Experimentally, MoO2 (P42/mnm) has a volume of 11.02 Å³/atom (diffraction). According to rev-vdW-DF2, rutile-type molybdenum dioxide has a mean atomic volume of 11 Å³/atom.